First-principles data

Calculations on a neutral vacant Se site (site 1 of 5) in ordered Ga0.875Al0.125Se0.625S0.375 [P3m1, no. 156] (cell size N_atoms = 48) with HSE06+D3(BJ) yield a computed width of the largest electronic gap close to EF of 1.222 eV and a computed electronic gap between occupied and empty levels of 1.222 eV. With DFT-HSE06, we obtain for Ta substituting for Ge (site 2 of 2) in Ge [P43212] (4.17% Ta) a computed width of the largest electronic gap close to EF of 0.270 eV and a computed electronic gap between occupied and empty levels of 0.000 eV. Calculations on a Lu-for-La substitution (site 1 of 4) in H-type La2Si2O7 (1/8 substitution) with DFT-HSE06 yield a computed width of the largest electronic gap close to EF of 6.665 eV and a computed electronic gap between occupied and empty levels of 6.665 eV. With r²SCAN0, we obtain for a Se-for-Sb substitution in Cs2SnSb2 [C2/c, no. 15] (1/12 substitution) a computed width of the largest electronic gap close to EF of 1.415 eV, a computed electronic gap between occupied and empty levels of 1.415 eV, a total magnetization of the cell of 1 Bohr magnetons and a max. atomic spin moment ms of 0.154 Bohr magnetons. Calculations on Bi substituting for In in AgInTe2 [I-42d] (1 in 10) with mBEEF yield a computed width of the largest electronic gap close to EF of 0.700 eV and a computed electronic gap between occupied and empty levels of 0.700 eV. Experimentally, undoped AgInTe2 (I-42d) has a band gap of 0.96 eV. With evGW@r²SCAN, we obtain for Mg3SnSe4 [I-42m, no. 121] a computed width of the largest electronic gap close to EF of 2.125 eV and a computed electronic gap between occupied and empty levels of 2.125 eV. With HLE17, we obtain for neutral Zn on the Cd site (next to 4 Se) in ordered Cd0.5Zn0.5S0.5Se0.5 [P3m1, no. 156] (cell size N_atoms = 48) a computed width of the largest electronic gap close to EF of 1.646 eV and a computed electronic gap between occupied and empty levels of 1.646 eV. Experimentally, Cd0.5Zn0.5S0.5Se0.5 (wurtzite, P63mc) has a band gap of 2.43 eV (film, 300 K, optical transmission). With DD-RSH-CAM, we obtain for N substituting for O (next to 2 La, 1 Lu and 1 Y) in La3Y2LuO9 [P3m1] (3.7% N) a computed width of the largest electronic gap close to EF of 4.325 eV, a computed electronic gap between occupied and empty levels of 4.325 eV, a total magnetization of the cell of 1 Bohr magnetons and a max. atomic spin moment ms of 0.796 Bohr magnetons. Calculations on a neutral Li-on-Y antisite in LiYS2 [I41/amd] (32-atom cell) with HISS yield a computed width of the largest electronic gap close to EF of 3.094 eV, a computed electronic gap between occupied and empty levels of 0.000 eV, a total magnetization of the cell of 2 Bohr magnetons and a max. atomic spin moment ms of 0.230 Bohr magnetons. Calculations on Ga substituting for Sn (site 1 of 2) in MgHgSn2As4 [I-4] (1 in 8) with mBJ yield a computed width of the largest electronic gap close to EF of 0.526 eV and a computed electronic gap between occupied and empty levels of 0.000 eV. Calculations on a neutral vacant Li site in zinc blende LiCl (cell size N_atoms = 54) with DFT-HSE06 (remark: doubtful: the run may have ended in a false, metastable or unconverged electronic or spin state) yield a computed width of the largest electronic gap close to EF of 5.344 eV, a computed electronic gap between occupied and empty levels of 1.978 eV and a max. atomic spin moment ms of 0.165 Bohr magnetons. As measured, undoped LiCl (Fm-3m) has a band gap of 9.33 eV. Calculations on HgZnTe2 [P2] with HISS yield a computed width of the largest electronic gap close to EF of 1.347 eV and a computed electronic gap between occupied and empty levels of 1.347 eV. Calculations on a neutral vacant Sn site (site 1 of 3) in In2Sn3S7 [P21/m, no. 11] (cell size N_atoms = 48) with DFT-HSE06 (remark: doubtful) yield a computed width of the largest electronic gap close to EF of 0.619 eV. With B3LYP, we obtain for Al substituting for In in InGa3As2Sb2 [C2] (1 in 4) a computed width of the largest electronic gap close to EF of 0.975 eV and a computed electronic gap between occupied and empty levels of 0.975 eV. With DSH, we obtain for Mn substituting for Zn in ilmenite-type ZnGeO3 [R-3] (1 in 8) a computed width of the largest electronic gap close to EF of 4.840 eV, a computed electronic gap between occupied and empty levels of 4.840 eV, a total magnetization of the cell of 5 Bohr magnetons and a max. atomic spin moment ms of 4.440 Bohr magnetons. With DFT-HSE06, we obtain for a Cr-for-Si substitution in Ag2ZnSiO4 [Pc, no. 7] (1/4 substitution) (remark: doubtful) a computed width of the largest electronic gap close to EF of 1.571 eV. With HSE12s, we obtain for SrPb3S4 [Cmmm, no. 65] a computed width of the largest electronic gap close to EF of 1.155 eV and a computed electronic gap between occupied and empty levels of 1.155 eV. Calculations on a neutral Cd-on-Mg antisite (4-fold site) in Mg3CdSn2O8 [Imm2] (28-atom cell) with DFT-HSE06 yield a computed width of the largest electronic gap close to EF of 3.576 eV and a computed electronic gap between occupied and empty levels of 3.576 eV. Calculations on a Te-for-At substitution in Fr2LiYAt6 [I4/mmm, no. 139] (1/18 substitution) with DFT-PBEsol (remark: doubtful: the cell isn't fully relaxed) yield a computed width of the largest electronic gap close to EF of 2.050 eV and a computed electronic gap between occupied and empty levels of 0.000 eV. With HISS, we obtain for Mg substituting for Mn in CaMnF5 [C2/c] (1 in 4) (remark: not the ground state; doubtful) a computed width of the largest electronic gap close to EF of 1.906 eV. With M06-SX, we obtain for a Ga-for-B substitution (site 2 of 3) in KB3S5 [P1, no. 1] (1/12 substitution) a computed width of the largest electronic gap close to EF of 3.921 eV and a computed electronic gap between occupied and empty levels of 3.921 eV. Calculations on a P-for-Te substitution (2-fold site) in Ga2Te3 [I41md, no. 109] (1/18 substitution) with DFT-HSE06 yield a computed width of the largest electronic gap close to EF of 0.716 eV, a computed electronic gap between occupied and empty levels of 0.716 eV, a total magnetization of the cell of 1 Bohr magnetons and a max. atomic spin moment ms of 0.480 Bohr magnetons. As measured, undoped Ga2Te3 (defect zincblende, F-43m) has a band gap of 1.35 eV. With DFT-HSE06, we obtain for a Re-for-Cu substitution (site 1 of 2) in kesterite-type Cu2ZnGeS4 (1/10 substitution) a computed width of the largest electronic gap close to EF of 1.018 eV and a computed electronic gap between occupied and empty levels of 0.000 eV. When undoped Cu2ZnGeS4 (I-4) is measured, the band gap is 2.25 eV (single crystal, spectroscopic ellipsometry at room temperature). With DFT-PBEsol, we obtain for a Cl-for-O substitution in LaVO4 [I41/a, no. 88] (12.5% Cl-doped) (remark: doubtful) a computed width of the largest electronic gap close to EF of 2.349 eV. When undoped LaVO4 (monoclinic monazite, P21/c) is measured, the band gap is 3.5 eV (powder). With DFT-HSE06, we obtain for RuC4O4 [Ibam, no. 72] a computed width of the largest electronic gap close to EF of 3.037 eV and a computed electronic gap between occupied and empty levels of 3.037 eV. Calculations on a neutral Ti vacancy in TiN3Cl3 [P-1] (28-atom cell) with GW (G₀W₀@r²SCAN) yield a computed width of the largest electronic gap close to EF of 1.813 eV and a computed electronic gap between occupied and empty levels of 1.575 eV. Calculations on an O-for-N substitution in Al3NP2 [Imm2, no. 44] (1/9 substitution) with r²SCAN+D3(BJ) yield a computed width of the largest electronic gap close to EF of 0.724 eV and a computed electronic gap between occupied and empty levels of 0.000 eV. With PBEsol0, we obtain for Ti substituting for Se (site 2 of 2) in β-SeO2 [Pmc21] (1 in 8) a computed width of the largest electronic gap close to EF of 5.176 eV and a computed electronic gap between occupied and empty levels of 5.176 eV. Calculations on a Fe-for-Ga substitution (site 3 of 5) in Ga7BAs4Sb4 [Amm2, no. 38] (1/14 substitution) with PBEsol0 (remark: doubtful: the moment doesn't fit the electron count, so bands are partly filled on this k-mesh) yield a computed width of the largest electronic gap close to EF of 0.598 eV, a computed electronic gap between occupied and empty levels of 0.000 eV, a total magnetization of the cell of 3.25 Bohr magnetons and a max. atomic spin moment ms of 3.349 Bohr magnetons. Calculations on ordered RbAsS0.5Se1.5 [P1, no. 1] with DFT-r2SCAN yield a computed width of the largest electronic gap close to EF of 1.796 eV and a computed electronic gap between occupied and empty levels of 1.796 eV. With DFT-HSE06, we obtain for a neutral vacant S site (site 2 of 3) in SrCuTaS4 [P21/m, no. 11] (cell size N_atoms = 28) a computed width of the largest electronic gap close to EF of 2.441 eV and a computed electronic gap between occupied and empty levels of 2.441 eV. With RS-DDH, we obtain for SrMn2F6 [P-31m, no. 162] a computed width of the largest electronic gap close to EF of 7.102 eV, a computed electronic gap between occupied and empty levels of 7.102 eV and a max. atomic spin moment ms of 4.481 Bohr magnetons.